With rev-vdW-DF2, we obtain for a two-dimensional (2D) nanosheet of TiAsCl [P3m1] (3L) (remark: doubtful) an electron affinity of 4.7 eV.
Calculations on a slab model of the (001) surface of NbTa2Ge6 (thickness ≈ 14 Å, indexed as {0001} in the underlying hexagonal cell, Hf substituted for the outermost Ta) with PBE yield a density of states within about 0.2 eV of the Fermi level of 0.517 states/eV per atom.
With optB88-vdW, we obtain for Sb substituting for S (site 2 of 4) in Mo3ReS8 [Imm2] (6.25% Sb) (remark: doubtful) a density of states within about 0.4 eV of the Fermi level of 0.160 states/eV per atom.
With PET-OMat-S (machine-learned potential), we obtain for As at the S position in calcium sulphide [R-3m] (+1.2% (111) epitaxial strain, dopant fraction 1/16) a substitution energy of 3.0 eV.
With SevenNet-l3i5 (machine-learned potential), we obtain for silver orthoarsenate [P-43n] a volume of 15 Å³/atom. Measurements on it find a volume of 14.31 Å³/atom (diffraction).
Calculations on ordered Zr0.5Hf0.5O2 [Cmmm] with PBEsol yield a volume of 13 Å³/atom.
With PBE, we obtain for the (110) surface of CrTiN2 [P4/mmm] (slab thickness = 6.2 Å) a calculated band gap of 0.0 eV.
Calculations on the (010) surface of BiSbSTe2 [C2/m] (4.2 Å film) with PET-OMAD-S+D3(BJ) (machine-learned potential) yield a surface energy of 0.5 J/m2.
Calculations on a neutral missing Ni atom in Cu2Ni [I4/mmm] (27-site supercell) with PBE (remark: doubtful) yield a density of states within about 0.4 eV of the Fermi level of 0.757 states/eV per atom, a spin polarisation near the Fermi level of -10.70 %, a net spin moment of the cell of 0.884 μB and a largest spin moment on one atom of 0.136 μB.
Calculations on a neutral Se vacancy (next to 2 Bi and 4 Sb) in a sheet of BiSb3Se3Te3 (20-atom cell) with r²SCAN+D4 (remark: doubtful) yield an electron affinity of 4.0 eV.
With vdW-DF2, we obtain for a neutral missing Si atom (site 3 of 3) in a sheet of Si3H (32-site supercell) (remark: doubtful) a net spin moment of the cell of 0.147 μB and a largest spin moment on one atom of 0.026 μB.
Calculations on Na2BrF [P4/mmm] with HSE06 yield a calculated band gap of 5.9 eV.
Calculations on the (100) surface of WNbO4 [Cmmm] (slab thickness = 7.0 Å) with PBEsol yield a density of states within about 0.2 eV of the Fermi level of 0.751 states/eV per atom.
Calculations on P at the C position in NbZrCN [P4/mmm] (+3.6% biaxial strain in the (001) plane (indexed on the ordered cell), 1 in 8) with PBEsol yield a substitution energy of 0.3 eV.
With PBE+D3(BJ), we obtain for a neutral missing Ta atom in NbTaS3Se [P3m1] (24-site supercell) (remark: doubtful) a density of states within about 0.4 eV of the Fermi level of 0.525 states/eV per atom.
Calculations on As substituting for C (next to 3 Si) in GeSiC2 [P3m1] (1 in 18) with PET-OMAD-S+D3(BJ) (machine-learned potential) yield a substitution energy of 1.2 eV.
With WC, we obtain for Ti2CN [Cmmm] a density of states within about 0.4 eV of the Fermi level of 0.309 states/eV per atom.
With PBE+D3(BJ), we obtain for neutral interstitial H in ZrTiS2Se2 [P-3m1] (24-site supercell) a density of states within about 0.4 eV of the Fermi level of 0.328 states/eV per atom.
Calculations on a neutral Sb vacancy (next to 4 Ga) in Ga2AlSb3 [I-4m2] (under -1% of biaxial strain in the (001) plane, 30-atom cell) with LDA (remark: doubtful) yield a net spin moment of the cell of 0.000 μB and a largest spin moment on one atom of 0.000 μB.
With PBE, we obtain for the (11-20) surface of scandium(III) oxide [R3m] (slab thickness = 10.2 Å) an electron affinity of 1.5 eV.
With LDA, we obtain for a two-dimensional (2D) nanosheet of SnHfS4 [C2/m] (3L) an electron affinity of 6.6 eV.
Calculations on Se at the Cl position in a sheet of aluminum trichloride (in-plane strain ε_xx = ε_yy = +1%, 16.7% Se) with LDA (remark: doubtful) yield an ionization energy of 6.7 eV.
Calculations on the (11-20) surface of ordered AlP0.5Sb0.5 [R3m] (slab thickness = 8.2 Å) with PW91 yield an ionization energy of 5.0 eV.
Calculations on the (001) surface of B20 RuGe [P213] (9.7 Å film) with PBE yield a work function of 4.7 eV.
Calculations on InAuTe2 [R3m] with BLYP yield a calculated band gap of 0.0 eV.
With rSCAN, we obtain for the (100) surface of alpha-RbC2N3 (slab thickness = 8.6 Å) a calculated band gap of 5.0 eV.
Calculations on the (010) surface of CdZnSe2 [Cm] (8.3 Å film) with LDA yield an ionization energy of 6.0 eV.
Calculations on Ge3SSeTe [Cm] with PBE yield a lattice constant a of 7.409 Å, a lattice constant b of 4.015 Å and a lattice constant c of 9.789 Å.
With LAK, we obtain for Nb at the Zr position in ordered Zr0.5Ti0.5N [P3m1] (1 out of 9) (remark: doubtful: it includes the strain energy of another functional's geometry) a substitution energy of 1.3 eV.
Calculations on RuTiSrBaO6 [P4mm] with PBE yield a formation energy of -2.5 eV/atom.
With MACE-MPA-0 (machine-learned potential), we obtain for the (11-20) surface of wurtzite zinc telluride (slab thickness = 8.7 Å) a surface energy of 0.2 J/m2. Experimentally, ZnTe (F-43m) has a surface energy of 0.56 J/m² ((110) face, fracture energy, fracture experiments).
Calculations on Mo3WSeTe7 [P3m1] with PBEsol (remark: doubtful: it includes the strain energy of another functional's geometry) yield a formation energy of -0.2 eV/atom.